According to HSE06, the tantalum niobium nitride Ta₃NbN₄ [P-6m2] has a calculated band gap of 0.00 eV.
In the lab, unstrained RbIO3 (R3m) shows an optical gap of 4.0 eV (at an unstated temperature). At the DD-r2SCANH level, RbIO₃ (rubidium iodate) [R3m] (on the lattice of CsIO3) shows a calculated band gap of 6.31 eV.